WSSe (P3̄m1), freestanding sheet, 1 ML / DFT-LDA (remark: doubtful) / electron affinity 3.86 eV
NaAgCo₂O₄ (P1̄) / revPBE / volume per atom 10.6 Å³ per atom
Si2GeO6 (C222) / HSE06@PBE / calculated band gap Eg 6.66 eV
SnSi₄C₃Ge₂ (P3m1), neutral Ge_C (site 2 of 3), 30-site supercell / GGA-PBEsol / mean outward relaxation of the nearest neighbours around the defect 0.332 Å / maximum change in position of a host atom 0.524 Å
GaS (R3̄m) / HSE / calculated band gap Eg 2.35 eV [lab value: GaS (3-layer polytype, R-3m): band gap 2.55 eV (film, room-temperature photoluminescence)]
InAlGaN₃ (Cm) / GGA-PBE / volume per atom 12.7 Å³ per atom
ThSi2-type BaGe2 (I41/amd), (110) surface, 5.0 Å film / GGA-PBE / calculated band gap Eg 0.00 eV [lab value: bulk BaGe2 (orthorhombic, Pnma): band gap 1.0 eV]
W₂MoS₄Se₂, Sb_Se (next to 2 Mo and 1 W) in a sheet, substituted fraction x = 1/6 / GGA-PBEsol / lattice parameter a 3.185 Å / cell length b 16.54 Å / out-of-plane distance between the outermost atoms 3.658 Å / ⟨dNN⟩ (dopant site, 3-fold coordination) 2.774 Å / change in the in-plane area per atom -0.058 %